Simulation summary

VPd$_{7}$ (I4/mmm, tetragonal) | MEAM (force field) | volume per atom: 14.6 Å3/atom
AlGa$_{4}$NAs$_{4}$ (R3m, rhombohedral) | GGA-PBEsol | volume per atom: 20.1 Å3/atom
In$_{2}$GaTeSe$_{2}$ (Cm, monoclinic) | rev-vdW-DF2 | volume per atom: 30.2 Å3/atom
TlAlPAs (I4$_{1}$md, tetragonal) | GGA-PBEsol | volume per atom: 20.3 Å3/atom
Zr$_{2}$B$_{3}$ (Cmcm, orthorhombic), ε_[001] = +2%, uniaxial | PET-OMAD-S (machine-learned potential) | volume per atom: 11.4 Å3/atom
Cu$_{3}$Sn (P6$_{3}$/mmc, hexagonal) | PET-OMAD-S (machine-learned potential) | volume per atom: 13.8 Å3/atom; vs measured: Cu3Sn (Cmcm): volume = 14.27 Å³/atom (293 K, diffraction)
Ba$_{7}$Sb$_{3}$N$_{2}$ (I4/mmm, tetragonal) | GGA-PBEsol | volume per atom: 33.9 Å3/atom
V$_{5}$Pd (P4/mmm, tetragonal), biaxially strained by +1.6% in the (001) plane | GGA-PBEsol | volume per atom: 13.5 Å3/atom
Fe$_{4}$Ga$_{3}$Ge (P4/mmm, tetragonal) | GGA-PBEsol | volume per atom: 11.6 Å3/atom
C$_{7}$H$_{8}$O$_{2}$Te (P$\bar{1}$, triclinic) | rVV10 | volume per atom: 10.6 Å3/atom
Mn$_{2}$Co$_{5}$Pt (P4mm, tetragonal), biaxially strained by +1% in the (110) plane | GGA-PBEsol | volume per atom: 11.8 Å3/atom
CF$_{5}$NS$_{2}$ (P$\bar{1}$, triclinic) | PET-MAD-S 1.6+D3(BJ) (machine-learned potential) | volume per atom: 14.6 Å3/atom; vs measured: volume = 15.72 Å³/atom (diffraction)
Ga3AlN3P (Ima2) | MACE-MPA-0+D3(BJ) (machine-learned potential) | volume per atom: 13.1 Å3/atom
CoPtNi$_{2}$Si$_{5}$ (Imm2, orthorhombic), biaxially strained by +1.5% in the (001) plane | r2SCAN meta-GGA | volume per atom: 13.4 Å3/atom
C$_{8}$H$_{7}$SbTe$_{2}$ (P2$_{1}$, monoclinic), biaxially strained by -1% in the (001) plane | rVV10 | volume per atom: 14.1 Å3/atom
SrCl$_{2}$ (P6$_{3}$/mmc, hexagonal) | AM05 | volume per atom: 24.1 Å3/atom; vs measured: SrCl2 (Fm-3m): volume = 28.30 Å³/atom (diffraction)
MgPd$_{2}$Ag (Fm$\bar{3}$m, cubic) | rSCAN | volume per atom: 15.9 Å3/atom
TaMoCo5Ru (P4/mmm) | r²SCAN+rVV10 | volume per atom: 11.9 Å3/atom
Mo$_{3}$SSe$_{5}$ (Cm, monoclinic), biaxially strained by -1.5% in the (001) plane | rev-vdW-DF2 | volume per atom: 19.6 Å3/atom
Ca$_{4}$Pt$_{4}$Si$_{3}$Ge (R3, rhombohedral) | HSE06 hybrid DFT | volume per atom: 21.6 Å3/atom
CdSb2 (I4122) | r2SCAN meta-GGA | volume per atom: 32.1 Å3/atom
BeCdSnGeP4 (I-4) | MACE-MPA-0 (machine-learned potential) | volume per atom: 21.7 Å3/atom
C$_{10}$H$_{8}$Br$_{2}$Cl$_{2}$N$_{2}$Pd (P$\bar{1}$, triclinic) | rVV10 | volume per atom: 13.7 Å3/atom; vs measured: volume = 14.00 Å³/atom (150 K, diffraction)
Pb$_{2}$Cu$_{2}$ZnO$_{2}$S$_{2}$ (I4/mmm, tetragonal) | GGA-PBEsol | volume per atom: 15.3 Å3/atom